Simulation summary

1. NbMnRu2 [C2/m]: DFT-PBEsol V/N 14.2 Å^3/atom
2. Mg3CoAu2 [P4/mmm]: DFT-r2SCAN (remark: doubtful: the cells may be in different spin or electronic states, so their differences needn't come from the stated change) V/N 16.0 Å^3/atom
3. Co₅Cu₂ [C2/m, #12]: DFT-HSE06 (remark: doubtful) V/N 12.0 Å^3/atom
4. Hf6PdSb [Pm-3]: r²SCAN-L V/N 20.7 Å^3/atom
5. MgCd₃Te₃Se [R3m, #160]: DFT-PBEsol V/N 32.3 Å^3/atom
6. Sr₃CaIr₂Rh₆ [R3m, #160]: PET-OMAD-S (machine-learned potential) V/N 18.1 Å^3/atom
7. Sc₆Zn₇ [R-3m, #166]: DFT-PBEsol V/N 17.6 Å^3/atom
8. MnFeAu₄Pd₃ [Cm, #8]: DFT-HSE06 V/N 16.2 Å^3/atom
9. Pb₂TiSnO₆ [Pmm2, #25]: DFT-HSE06 V/N 13.2 Å^3/atom
10. BaZn₂Sb₂ [P4/nmm, #129]: DFT-r2SCAN V/N 26.6 Å^3/atom
11. VSnSSe3 [Pm]: BEEF-vdW V/N 25.4 Å^3/atom
12. Cs₂AgCuBrCl₅ [Fmm2, #42]: DFT-r2SCAN V/N 28.2 Å^3/atom
13. Nb₂CrW₂ [C2/m, #12]: DFT-r2SCAN V/N 15.9 Å^3/atom
14. MgLu2B6 [P6/mmm]: HSE03 V/N 10.7 Å^3/atom
15. CsScS₂ [P6₃/mmc, #194]: DFT-HSE06 V/N 25.8 Å^3/atom
16. Pt₂Co₃Cu₃ [C222, #21]: EAM (force field) V/N 11.9 Å^3/atom
17. NaLiInGaS₄ [C2, #5]: optB88-vdW V/N 24.1 Å^3/atom
18. Sc₆AsP₂Sb₃ [C2/m, #12]: HSEsol+SOC V/N 21.5 Å^3/atom
19. Ni₃Pd₃InSn [Pm, #6]: DFT-r2SCAN V/N 14.4 Å^3/atom
20. ordered Mg₀.₅Cd₀.₅S [Cm, #8]: PET-MAD-S 1.6 (machine-learned potential) V/N 24.0 Å^3/atom
21. Sc₄SbTe₄ [C2/m, #12]: DFT-r2SCAN V/N 28.0 Å^3/atom
22. Cd₂Hg₃SeTe₄ [C2, #5]: Stillinger-Weber (force field) V/N 32.5 Å^3/atom
23. Nb6Mn7 [R-3m]: DFT-PBEsol V/N 13.7 Å^3/atom
24. LaAgGa₂In [F222, #22]: MACE-MPA-0 (machine-learned potential) V/N 22.4 Å^3/atom
25. Co₂Ti₃Ge₄ [C2/m, #12]: PET-OMat-S (machine-learned potential) V/N 14.9 Å^3/atom
26. Ta₄MnNb₅Ni₂ [C2/m, #12]: PET-OMat-S (machine-learned potential) V/N 16.7 Å^3/atom
27. Hf₃P [Cmcm, #63]: DFT-PBEsol V/N 18.6 Å^3/atom
28. ZrTiGe [P-62m, #189]: PET-MAD-S 1.6 (machine-learned potential) V/N 18.3 Å^3/atom
29. Ga₆AlInAs₇Sb [Cm, #8]: DFT-PBEsol V/N 24.2 Å^3/atom
30. CaAgAs [P-62m, #189]: DFT-PBEsol V/N 20.6 Å^3/atom [measured: volume 21.32 Å³/atom (diffraction)]
31. MgMoO₄ [C2/c, #15]: r²SCAN+D3(BJ)-ATM V/N 11.8 Å^3/atom [measured: MgMoO4 (C2/m): volume 13.23 Å³/atom (293 K, diffraction)]
32. CsCaSbCl₆ [P312, #149]: DFT-HSE06 V/N 37.4 Å^3/atom